Q: What does EAM (force field) give for TiFeNiAl intermetallic [#216]?
A: The average volume per atom is 13.9 A^3/atom.

Q: What does r2SCAN give for LaSH [#187]?
A: The average volume per atom is 18.4 A^3/atom.

Q: What does LDA give for the indium gallium antimonide InGa$_2$Sb$_3$ [#186]?
A: The average volume per atom is 29.5 A^3/atom.

Q: What does PBEsol give for orthorhombic chromium monoboride?
A: The average volume per atom is 8.1 A^3/atom.
In experiments on CrB (Cmcm), the volume is 8.50 Å³/atom (diffraction).

Task: estimate the HSE06 result for NaLiTeO$_4$ [#82] (+0.8% uniaxial strain along [110]).
Answer: average volume per atom 16.6 A^3/atom

Q: What does r2SCAN give for Cu2NiSiO4 [P2/m]?
A: The average volume per atom is 10.0 A^3/atom.

Q: What does r2SCAN+rVV10 give for the strontium lanthanum niobium oxide SrLaNb$_2$O$_6$ [#121]?
A: The average volume per atom is 13.0 A^3/atom.

Q: What does rMS-RPBEl give for the yttrium gallium aluminum nitride YGa$_2$AlN$_4$ [#6]?
A: The average volume per atom is 12.9 A^3/atom.

Task: estimate the PET-OMat-S (machine-learned potential) result for BAl$_3$P$_2$As$_2$ [#25].
Answer: average volume per atom 19.7 A^3/atom

Q: What does WC give for the sodium potassium zirconium selenide NaK$_3$ZrSe$_4$ [#215]?
A: The average volume per atom is 48.8 A^3/atom.

Q: What does r2SCAN give for As$_2$O$_2$Se [#139]?
A: The average volume per atom is 14.3 A^3/atom.

Q: What does MACE-MPA-0 (machine-learned potential) give for WAu$_5$ intermetallic [#65]?
A: The average volume per atom is 17.7 A^3/atom.

Task: estimate the PBEsol result for ScSi$_2$NbO$_8$ [#82].
Answer: average volume per atom 9.3 A^3/atom

Q: What does PET-MAD-S 1.6 (machine-learned potential) give for divanadium trisulfide [#167] (at 4 GPa)?
A: The average volume per atom is 15.1 A^3/atom.

Q: What does PET-OMat-S (machine-learned potential) give for V$_3$PdCu intermetallic [#107]?
A: The average volume per atom is 13.5 A^3/atom.

Q: What does r2SCAN+D3(BJ) give for BaZn3Ga [I4mm]?
A: The average volume per atom is 21.4 A^3/atom.

Q: What does r2SCAN give for LuSbO$_4$ [#14]?
A: The average volume per atom is 12.7 A^3/atom.

Q: What does SCAN0 give for AuLiCuPSe4 [I-4] (+1.5% uniaxial strain along [001])?
A: The average volume per atom is 21.8 A^3/atom.

Task: estimate the PBEsol result for scheelite-type yttrium vanadate (+1% uniaxial strain along [001]).
Answer: average volume per atom 11.7 A^3/atom
In the lab, unstrained YVO4 (I41/amd) shows a volume of 13.28 Å³/atom (diffraction).

Task: estimate the vdW-DF result for sulvanite-type copper vanadium telluride [#215].
Answer: average volume per atom 27.9 A^3/atom

Task: estimate the PET-OMat-S (machine-learned potential) result for the rubidium sodium hafnium telluride Rb$_2$Na$_2$HfTe$_4$ [#21].
Answer: average volume per atom 44.0 A^3/atom

Q: What does HSE06 give for Ba2AgAuO4 [C2/m]?
A: The average volume per atom is 17.8 A^3/atom.

Q: What does WC give for Cu3SbS4 [P-43m]?
A: The average volume per atom is 19.4 A^3/atom.
When Cu3SbS4 (I-42m) is measured, the volume is 19.49 Å³/atom (diffraction).

Task: estimate the r2SCAN+D3(BJ) result for Mo$_3$S$_3$Se$_2$Te [#8].
Answer: average volume per atom 20.1 A^3/atom